Computed values

| Formula | Space group | experiment | Method | Remark | Enthalpy of formation [eV atom⁻¹] |
|---|---|---|---|---|---|
| η-AuSn4 | Ccce | AuSn4 (η, Aea2): formation enthalpy -38.7 kJ/mol (273 K) | DFT (PBE) | - | -0.1 |
| CaB3O3(OH)5·4H2O | P21/c | - | optB88-vdW | it relaxed far from the starting structure | -1.6 |
| rutile NiF2 | - | formation enthalpy -652 kJ/mol (rutile) | r2SCAN meta-GGA | - | -2.3 |
| cubic YCu | Pm-3m | formation enthalpy -39 kJ/mol | PBE+D3 | - | -0.2 |